First-principles data

When hexagonal U3Os2NiAl3 (P-62m, No. 189) is calculated with PBEsol (remark: without LO-TO splitting), the maximum zone-center phonon frequency (no LO-TO splitting) is 362 1/cm. We ran PBEsol on orthorhombic Ni3Ag3Ga2 (Pmmm, No. 47) (remark: without LO-TO splitting) and found that its maximum zone-center phonon frequency (no LO-TO splitting) is 239 1/cm. When monoclinic Ti3Ni2Si3Ge (Cm, No. 8) is calculated with PET-OMat-S (machine-learned potential) (remark: without LO-TO splitting), the maximum zone-center phonon frequency (no LO-TO splitting) is 479 1/cm. When tetragonal carbon disulphide (CS2) (P4_2/mnm, No. 136) (+2.25% biaxial strain in the (001) plane) is calculated with vdW-DF (remark: without LO-TO splitting), the maximum zone-center phonon frequency (no LO-TO splitting) is 1486 1/cm. In experiments on unstrained CS2 (Cmce), the highest zone-centre phonon is 1530 cm⁻¹ (ATR infrared).